NaB6C6N12H30I (R-3): theory against experiment

Volume. Calculations give 9.95 Å³/atom with r2SCAN+rVV10. Measurements give 10.73 Å³/atom (diffraction).